First-principles data

We ran HSE06 on trigonal TlMgSbBr₆ [P312] and found that its electron effective mass is 1.07 mₑ. We ran PET-OMAD-S+D3(BJ) (machine-learned potential) on trigonal AlPSnS [P3m1] and found that its bulk elastic modulus is 47 GPa. We ran PBEsol+DMFT on orthorhombic HfV₃CN₂ [Imm2] and found that its largest local d moment surviving at long times in the paramagnet is 0.351 Bohr magnetons, its maximum instantaneous local moment of a d shell is 1.883 Bohr magnetons and its effective mass enhancement is 1.441. When monoclinic TaW₂S₆ [Cm] is calculated with vdW-DF2 (remark: doubtful: it includes the strain energy of another functional's geometry), the formation enthalpy is -0.89 eV/atom. When PbIn2Te4 [I422] is calculated with HSE06, the volume is 34.7 Å³ per atom. When tetragonal Ta₂Ni₂AlIn [P4̄m2] is calculated with HSE06, the theoretical minimum vertical band gap is 0.240 eV, the isotropic shear modulus μ (Hill approximation) is 93.80 GPa, the Young's modulus (Voigt–Reuss–Hill average) is 237.3 GPa, the elastic tensor component C11 is 293.8 GPa, the elastic tensor component C12 is 111.8 GPa and the elastic tensor component C13 is 99.60 GPa. When YbZn (Pm-3m) is measured, the volume is 23.90 Å³/atom (diffraction). When B2 YbZn [Pm3̄m] is calculated with TPSS, the volume is 21.6 Å³ per atom. We ran LDA on hexagonal UAu₂ [P6/mmm] (remark: not the ground state; without LO-TO splitting) and found that its ω_max(Γ) is 152 1/cm.